Calculated properties

| Crystal | Space group | Case | Functional | Remark | Result | measured |
|---|---|---|---|---|---|---|
| TeAsI | P21/m, No. 11 | isolated sheet, 1 layer thick | rVV10 | - | CBM depth below vacuum 4.5 eV | - |
| CaIrNi | C2/m, No. 12 | neutral Ir vacancy, 36 atoms/cell | hybrid DFT (HSE06) | - | N(E) within ~0.4 eV of E_F 0.452 states/eV per atom | - |
| ordered Ta0.875Nb0.125C | R-3m, No. 166 | Cl dopant on a C site (site 1 of 4), dopant: Cl, 12.5% | r2SCAN-L | - | N(E) within ~0.4 eV of E_F 0.308 states/eV per atom | - |
| ScFeSi | P-62m, No. 189 | - | DFT (PBEsol) | - | mass per unit volume 5.064 g cm⁻³; nearest-neighbor distance averaged over all atoms 2.478 Å; a-axis length 6.569 Å; c 3.393 Å; mean bond length at the Fe site for 4-fold coordination 2.435 Å | - |
| Mo3Al2C | P4132, No. 213 | Sn dopant on an Al site, site fraction 1/16 | hybrid DFT (HSE06) | - | substitution energy 1.3 eV | - |
| YPd2Si2(100) slab | I4/mmm, No. 139 | 12.3-Å-thick slab | DFT (r2SCAN) | - | E_surf 1.7 J/m2 | - |
| ordered Si0.5Ge0.5(001) slab | P4122, No. 91 | H-capped slab of thickness 12.5 Å | HISS | - | computed lowest direct bandgap 1.911 eV | - |
| Mg5Y6Bi | Immm | neutral Mg vacancy (site 2 of 3), 24-atom cell, from the pure elements | optB88-vdW | doubtful: it includes the strain energy of another functional's geometry | defect formation enthalpy ΔH_f 1.6 eV | - |
| BaScIrO6 | P312, No. 149 | - | DFT (LDA) | - | N(E) within ~0.4 eV of E_F 0.609 states/eV per atom; spin polarization P close to the Fermi level 23.25 %; largest atomic spin magnetic moment 0.829 Bohr magnetons | - |
| Hf3Ru2Ir(110) slab | P4/mmm, No. 123 | 9.2-Å-thick slab | HSEsol | - | computed band gap 0.0 eV | - |
| InP (indium monophosphide) | - | slab cut parallel to the (100) plane, ca. 14 Å thick | vdW-DF3-opt2 | - | E_vac − E_VBM 5.4 eV | - |
| Hf4O | R-3, No. 148 | neutral Hf vacancy (14-fold site), 30 atoms/cell | DFT (r2SCAN) | doubtful: the moment doesn't fit the electron count, so bands are partly filled on this k-mesh | total magnetic moment per cell 0.913 Bohr magnetons; largest atomic spin magnetic moment 0.102 Bohr magnetons | - |
| La2Ir3RhGe4 | P-4m2 | neutral La vacancy, 30-atom cell | DFT (r2SCAN) | - | N(E) within ~0.4 eV of E_F 0.514 states/eV per atom | - |
| WReS2Se2 | Cm, No. 8 | isolated sheet, 2 layers thick | r2SCAN+rVV10 | doubtful | E_vac − E_F 4.2 eV | - |
| BaSrLaTaO6 | Cm, No. 8 | - | SCAN | doubtful: it includes the strain energy of another functional's geometry | E_form -3.4 eV per atom | - |
| ZrCu2Zn | Fm-3m, No. 225 | - | DFT (r2SCAN) | - | volume 15 Å³ per atom | volume 14.75 Å³/atom (diffraction) |
| IrRh2 | - | (001) film, about 11 Å thick, with Pt for the outermost Ir | DFT (PBEsol) | - | N(E) within ~0.2 eV of E_F 1.308 states/eV per atom | - |
| LaCN2F | P21/m, No. 11 | - | AM05 | - | E_form -1.8 eV per atom | - |
| ordered Cs0.75Na0.25Te(010) slab | Immm, No. 71 | 9.7-Å-thick slab | HISS+SOC | - | E_vac − E_F 3.7 eV | - |
| NdSeF | P4/nmm | - | hybrid DFT (HSE06) | - | computed largest energy gap near the Fermi level 1.614 eV; computed energy of the lowest unoccupied state relative to the highest occupied state 1.614 eV; largest atomic spin magnetic moment 2.950 Bohr magnetons | - |
| HfNiSi2 | P4/nmm | Zn substituting for Ni, 1 in 8 | DFT (r2SCAN) | - | N(E) within ~0.4 eV of E_F 0.528 states/eV per atom | - |
| Rh4PdAl5(110) slab | P4/mmm, No. 123 | 4.2-Å-thick slab | SevenNet-0 (machine-learned potential) | - | E_surf 1.7 J/m2 | - |
| YLuCu2C2 | Fmmm, No. 69 | - | DFT (r2SCAN) | - | volume 15 Å³ per atom | - |
| Ba3ScSn2O9 | P-3m1, No. 164 | C dopant on an O site (next to 2 Sn), site fraction 1/18 | hybrid DFT (HSE06) | - | N(E) within ~0.4 eV of E_F 0.003 states/eV per atom | - |